DFT results

Task: estimate the PET-OMat-S (machine-learned potential) result for TaGe₂Sb (space group R3m) (remark: doubtful: it relaxed to a cell whose proportions differ from the given one's by over 8%).
Answer: isotropic shear modulus μ (Hill approximation) 22.11 GPa, isotropic Young's modulus in the Voigt–Reuss–Hill (VRH) scheme 59.37 GPa, elastic modulus C11 91.28 GPa, elastic modulus C12 50.60 GPa, elastic modulus C13 49.02 GPa and elastic modulus C33 86.46 GPa

Task: estimate the PBE result for LaCrGe₃ (space group P6₃/mmc) (spins ferromagnetic).
Answer: cell length a 6.210 Å, lattice constant c 5.766 Å, calculated density 7.050 g cm⁻³ and mean nearest-neighbour distance 2.635 Å
Experimentally, LaCrGe3 (hexagonal perovskite, P63/mmc) has a = 6.169, c = 5.752 Å (5 K, neutron powder diffraction).

Q: What does PBE give for Au₂CuInSn₄ (space group Pmn2₁)?
A: The density of states within about 0.4 eV of the Fermi energy is 0.391 states/eV per atom.

Task: estimate the PET-OMat-S (machine-learned potential) result for GeSi₂O₆ (space group C2) (remark: without LO-TO splitting).
Answer: highest optical phonon frequency at Γ 1093 cm^-1

Q: What does PBEsol give for WNbSi₄ (space group Cmme)?
A: The volume is 13.9 Å^3/atom.

Task: estimate the PET-OMAD-S (machine-learned potential) result for ordered Sc₀.₈Al₀.₂N (space group R-3m).
Answer: formation energy from the elements -1.92 eV atom⁻¹

Q: What does MS2 give for ordered Ge₀.₈₇₅Si₀.₁₂₅ (space group Pmm2) (+3% biaxial strain in the (100) plane)?
A: The energy difference ΔE with respect to the unstrained lattice is 21.35 meV atom⁻¹ and the average in-plane stress (σxx + σyy)/2 (tensile > 0) is 4.837 GPa.

Task: estimate the LDA result for BaAl₄Si₃ (space group P4/mmm) (remark: doubtful: it includes the strain energy of another functional's geometry).
Answer: formation energy from the elements -0.14 eV atom⁻¹

Task: estimate the LDA result for AlInGa₂S₆ (space group R3) (+3% uniaxial strain along [11-20]).
Answer: volume 18.5 Å^3/atom

Task: estimate the rigid-ion Morse (force field) result for pyrite-type GeO₂.
Answer: volume 8.9 Å^3/atom
Experiment gives GeO2 (P42/mnm) a volume of 9.21 Å³/atom (diffraction).

Task: estimate the PET-OMAD-S (machine-learned potential) result for MgSnN₂ (space group P3m1).
Answer: volume 14.0 Å^3/atom

Task: estimate the r²SCAN+D3(BJ)-ATM result for NbV₂O₆ (space group P-3m1) (on the lattice of NbZr2O6).
Answer: magnetization M 0.33 μB/atom

Task: estimate the LDA result for ordered W₀.₅Mo₀.₅Te₂ (space group P-6m2) (-2.25% biaxial strain in the (0001) plane, other dimensions held).
Answer: hole effective mass (harmonic mean over directions) 0.552 m_0

Task: estimate the HSE06@PBE result for ZnSiSe3 (space group Cm) (at 1 GPa).
Answer: calculated minimum direct band gap 1.201 eV

Q: What does PET-MAD-S 1.6 (machine-learned potential) give for B2NP (space group R3m) (+1% biaxial strain in the (0001) plane)?
A: The energy difference ΔE with respect to the unstrained lattice is 2.667 meV atom⁻¹ and the average in-plane stress (σxx + σyy)/2 (tensile > 0) is 4.776 GPa.

Task: estimate the SevenNet-0 (machine-learned potential) result for ZnHgSeTe (space group Pmm2) (+1% biaxial strain in the (100) plane, other dimensions held).
Answer: energy difference ΔE with respect to the unstrained lattice 1.840 meV atom⁻¹ and average in-plane stress (σxx + σyy)/2 (tensile > 0) 0.960 GPa

Task: estimate the PBEsol result for SnHfSi₂O₈ (space group Imm2) (-0.8% biaxial strain in the (001) plane).
Answer: volume 10.0 Å^3/atom

Task: estimate the MACE-MPA-0 (machine-learned potential) result for Ga₂AlPAs₂ (space group P3m1).
Answer: frequency of the lowest Γ-point optical mode (negative values denote imaginary frequencies) 57.82 cm^-1

Q: What does PBE give for ordered In₀.₄Al₀.₆As (space group C2) (-1% biaxial strain in the (001) plane)?
A: The CBM effective mass is 0.06 m_0.

Q: What does PBEsol give for MnP₄ (space group I4/mmm) (started as Immm) (remark: not the ground state)?
A: The calculated density is 4.174 g cm⁻³, the mean nearest-neighbour distance is 2.209 Å, the cell length a is 5.361 Å, the lattice constant c is 4.950 Å and the shortest interatomic distance involving Mn is 2.209 Å.
Experimentally, MnP4 (monoclinic, eight-layer stacking variant, C2/c) has a density of 4.09 g/cm³ (directly measured density).

Q: What does PBEsol give for HfSi₃O₈ (space group Fmm2) (at 3 GPa)?
A: The cell length a is 5.433 Å, the b-axis lattice constant is 12.84 Å, the lattice constant c is 13.68 Å, the calculated density is 2.720 g cm⁻³, the mean nearest-neighbour distance is 1.630 Å and the minimum first-shell distance around Si is 1.601 Å.

Task: estimate the PBEsol result for Ga2AlN3 (space group I-4m2) (+3% shear strain between [100] and [001]).
Answer: εs 9.7

Task: estimate the PBE result for SnSiO4 (space group P21/c).
Answer: average distance from the Si site to its 6 nearest neighbors 1.838 Å

Task: estimate the r2SCAN result for LaCuOS (space group P4/nmm).
Answer: hole effective mass (harmonic mean over directions) 0.899 m_0